Calculated properties

PtIrFeV (Pmmm, #47)
functional: DFT (r2SCAN)
remark: doubtful
lowest optical phonon at the zone centre (negative if imaginary): 93.99 cm⁻¹

Sn₂CrTiO₈ (Immm, #71)
functional: optB88-vdW+U
magnetic moment: 0.17 μB/atom

GaCa₂IO₆ (R3, #146)
functional: SevenNet-0 (machine-learned potential)
remark: without LO-TO splitting
highest zone-center phonon: 679 cm-1

Be₂Ba₃As₄ (C2/m, #12)
functional: DFT (r2SCAN)
mean distance from the Be site to its 4 nearest neighbours: 2.441 Å

Ag3SO4F (P-43m)
functional: hybrid DFT (HSE06)
formation energy: -1.03 eV/atom

Ru2Ni (I4/mmm)
functional: DFT (PBEsol)
volume: 12.5 Å³/atom

Hg₆MgTe₇ (R3m, #160), +0.8% uniaxial strain along [0001]
functional: PET-MAD-S 1.6+D3(BJ) (machine-learned potential)
energy relative to the unstrained cell: 0.395 meV/atom
uniaxial stress, positive in tension: 0.407 GPa

Mo₃NbHf (R3m, #160)
functional: DFT (PBEsol)
resistivity at 300 K: 10.3 μΩ cm

Al₂Ga₃N₄P (Cm, #8)
functional: DFT (r2SCAN)
calculated band gap: 0.80 eV

silver orthophosphate (P3̄m1, #164), +0.5% uniaxial strain along [11-20]
functional: hybrid DFT (HSE06)
remark: without LO-TO splitting
highest zone-center phonon: 1027 cm-1

tellurium dioxide (Fdd2, #43), +2% uniaxial strain along [010]
functional: HSEsol
calculated band gap: 4.36 eV
lab value: unstrained TeO2 (P43212): band gap = 3.69 eV (powder, 295 K, diffuse reflectance)

NiCuSb (P4/nmm, #129), on the lattice of RhNiSb
functional: DFT (PBEsol)
resistivity from phonons at 300 K (in the basal plane): 17.68 μΩ cm
resistivity from phonons at 300 K (along c): 16.86 μΩ cm
electron-phonon coupling constant λ: 0.372
electrons' mean free path at 300 K: 6.288 nm

KCN (Pmmn)
functional: DFT (r2SCAN)
lattice constant a: 4.200 Å
lattice constant b: 6.082 Å
lattice constant c: 5.302 Å
density: 1.597 g/cm³
mean distance to the nearest neighbour: 1.729 Å
lab value: a = 4.2 Å (neutron diffraction, on the paper's own axes); KCN (cubic, Fm-3m): density = 1.52 g/cm³ (298 K)

InAlPAs (Pmm2), +3% biaxial strain in the (001) plane, other dimensions held
functional: M06-SX
calculated smallest direct gap: 1.612 eV

Sn3Ge3C2 (R3m)
functional: hybrid DFT (HSE06)
density of states within about 0.2 eV of the Fermi level: 0.237 states/eV per atom

CoCs₂S₂F (P3̄m1, #164), +1.5% uniaxial strain along [0001]
functional: WC
calculated band gap: 0.81 eV